Computed values

When rhombohedral tin sulfide (SnS₂) (R3̄m) (2 GPa) is calculated with vdW-DF2, the theoretical smallest direct gap is 0.507 eV. In the lab, SnS2 (P-3m1) at ambient pressure shows a smallest direct gap of 2.88 eV (optical measurement).

We ran DFT-LDA on BS (Fmm2) (on the lattice of BSe) and found that its theoretical smallest direct gap is 2.432 eV.

When kawazulite (Bi₂SeTe₂) is calculated with DD-r2SCANH, the theoretical smallest direct gap is 0.658 eV. When Bi2SeTe2 (R-3m) is measured, the band gap is 0.3 eV (n-type).

When trigonal magnesium lead tin sulfide (MgPb₃Sn₂S₆) (P3m1) is calculated with HSE, the theoretical smallest direct gap is 0.510 eV.

We ran HSE12 on tetragonal ordered Hg₀.₂Mg₀.₈S (I4̄) (+4.5% strain along the [110] axis, no transverse cell relaxation) and found that its theoretical smallest direct gap is 3.501 eV.

When trigonal ordered Cd₀.₅Zn₀.₅S₀.₂₅Se₀.₇₅ (P3m1) is calculated with r2SCAN0, the theoretical smallest direct gap is 2.922 eV.

When tetragonal Ca₂F₂O₃Ti (P4/nmm) is calculated with HSE, the theoretical smallest direct gap is 4.814 eV and the harmonic mean of the directional hole effective masses is 1.342 mₑ.

When GeSn2Zn3O6 (P4mm) (at 1 GPa) is calculated with HSE, the theoretical smallest direct gap is 2.592 eV.

We ran DD-r2SCANH on monoclinic Br₃Cl₂Cs₂GeI (Cm) and found that its theoretical smallest direct gap is 2.305 eV.

We ran DFT-LDA on triclinic C₁₀H₈Cl₂F₂N₂Pt (P1̄) and found that its theoretical smallest direct gap is 2.236 eV.

When rhombohedral At₂ClLa (R3m) is calculated with DFT-LDA, the theoretical smallest direct gap is 1.956 eV.

When alpha-O₇V₂Zn₂ (C2/c) is calculated with GGA-PBEsol, the theoretical smallest direct gap is 2.547 eV.

We ran rVV10 on monoclinic C₁₄H₁₂F₄At₂N₂ (P2₁/c) and found that its theoretical smallest direct gap is 2.765 eV.

When cubic tin oxide (SnO₂) (Fd3̄m) ([110] axis strained uniaxially by -1.2%) is calculated with HSE, the theoretical smallest direct gap is 3.706 eV, the energy difference ΔE with respect to the unstrained lattice is 1.205 meV/atom and the σ (uniaxial, tension positive) is -1.961 GPa. As measured, SnO2 (P42/mnm) has a band gap of 3.5 eV (n-type electrode).

When AgGaS2 (P3m1) (+3% uniaxial strain along [11-20], other dimensions held) is calculated with HSE, the theoretical smallest direct gap is 1.777 eV, the harmonic mean of the directional hole effective masses is 0.565 mₑ, the energy difference ΔE with respect to the unstrained lattice is 3.460 meV/atom and the σ (uniaxial, tension positive) is 1.722 GPa. In experiments on unstrained AgGaS2 (I-42d), the band gap is 2.7 eV (300 K, thermal gap).

We ran WC on rhombohedral AgBrO₂Sr₂ (R3̄m) and found that its theoretical smallest direct gap is 3.036 eV.